Simulation summary

Compound  Space group  Case  Method  Remark  Electron affinity [eV]  observed
BiSbTe3  R3m  sheet, 2 layers  vdW-DF  doubtful  4.29  -
zincite (ZnO)  -  (10-10)-oriented surface, slab thickness = 11.2 Å  HSE06@PBE  -  4.77  electron affinity 4.6 eV ((10-10) face)
ordered Sn$_{0.5}$Ge$_{0.5}$O$_{2}$ (0 0 1) surface  P2/c, no. 13  slab thickness = 7.6 Å  r2SCAN  -  6.46  -
ordered Na$_{0.5}$Li$_{0.5}$Cl (1 1 0) surface  P4/mmm, no. 123  slab thickness = 8.1 Å  PBEsol  -  1.41  -
hexagonal diamond Si (0001) surface  P6$_{3}$/mmc, no. 194  hydrogen-terminated film, 6.4 Å thick  PBEsol  -  3.40  -
MgSiO$_{3}$  -  (001) slab, approximately 7 Å thick, with S on the outermost O sites  vdW-DF-C09  -  4.36  -
zinc-blende Si$_{0.5}$Ge$_{0.5}$ (1 1 0) surface  F-43m, no. 216  hydrogen-terminated film, 13.8 Å thick  PBE  -  3.43  -
beta-GaSe  P6$_{3}$/mmc, no. 194  free-standing 2D crystal, N = 4 layers  PBE+D3(BJ)  -  4.08  GaSe (phase not stated): electron affinity 3.35 eV
BaNa$_{2}$S$_{2}$ (11-20) surface  P-3m1, no. 164  slab thickness = 13.6 Å  HSE06@PBE  -  1.70  -
MgGeP2  I-42d  (110) surface, 4.1 Å film  HSE06@PBE  -  4.00  -
Zn2SeTe  R3m  (11-20) surface, 8.3 Å film  PBEsol  -  3.67  -
α-MgH2  P42/mnm  (100) surface, 6.7 Å film  PBEsol  -  2.86  -
rutile TiO$_{2}$ (1 0 0) surface  -  slab thickness = 11.5 Å  r2SCAN  -  5.51  TiO2 (rutile, P42/mnm): electron affinity 4 eV
Cs2O  R-3m  (11-20) surface, 4.3 Å film  HSE06@PBE  -  1.20  Cs2O (R-3m): electron affinity 0.6 eV
h-MgO (0001) surface  P6$_{3}$/mmc, no. 194  slab thickness = 8.5 Å  HSE06  -  1.91  MgO (rocksalt, Fm-3m): electron affinity 0.85 eV (300 K)
Sb4SeTe5  C2/m  sheet, 1 layer  PBEsol+D3  -  4.43  -